Cs2KRuH6 (Fm-3m, cubic) was studied in HSE (remark: doubtful: the run may have ended in a false, metastable or unconverged electronic or spin state), where its calculated energy band gap equals 0.00 eV.
Within HSE, Zn2Cd5Te7 (Imm2) is found to have a calculated energy band gap of 1.76 eV.
PbCl4 (I-42m, tetragonal) (P = 4.5 GPa) was studied in PBEsol+D3(BJ), where its calculated energy band gap equals 0.50 eV.
Experimentally, La2O3 (P-3m1) has a band gap of 5.5 eV (optical edge). hexagonal La2O3 was studied in r2SCAN0, where its calculated energy band gap equals 6.36 eV.
Within HSE, TaVGa2 (Amm2) (-0.8% biaxial strain in the (001) plane) is found to have a calculated energy band gap of 0.00 eV.
Co4Ni6CuAg (I4/mmm) was studied in PBEsol+DMFT, where its calculated energy band gap equals 0.00 eV.
ZrRh2Zn (Fm-3m, cubic) (keeping the TiRh2Zn lattice) was studied in HSEsol+SOC, where its calculated energy band gap equals 0.00 eV.
When In2S3 (beta, tetragonal, I41/amd) is measured, the band gap is 2.0 eV (single crystal, optical absorption). In2S3 (R-3, rhombohedral) was studied in HSE, where its calculated energy band gap equals 1.41 eV.
Within HSE, HfRuTi2N2 (Pm, monoclinic) is found to have a calculated energy band gap of 0.00 eV.
Within r²SCAN, CaO2 (Cmcm, orthorhombic) is found to have a calculated energy band gap of 2.91 eV.
Within HSE, LiSn2I5 (C2, monoclinic) (+2% uniaxial deformation along [100], cell otherwise fixed) is found to have a calculated energy band gap of 1.77 eV.
Within HSE, HgZn3SeTe2S (Pm, monoclinic) is found to have a calculated energy band gap of 1.03 eV.
Within HSE03, Sn2GePb5 (Cmm2, orthorhombic) is found to have a calculated energy band gap of 0.00 eV.
Within PBEsol+D3(BJ), La3AlO (Pm-3m, cubic) (+2.25% shear, axes [110] and [001]) is found to have a calculated energy band gap of 0.00 eV.
Within GGA-PBEsol, Sc6Ga2C (Fm-3m, cubic) is found to have a calculated energy band gap of 0.00 eV.
Cs5CuO2Te (P4/mmm) was studied in r2SCAN+D3(BJ)-ATM, where its calculated energy band gap equals 0.95 eV.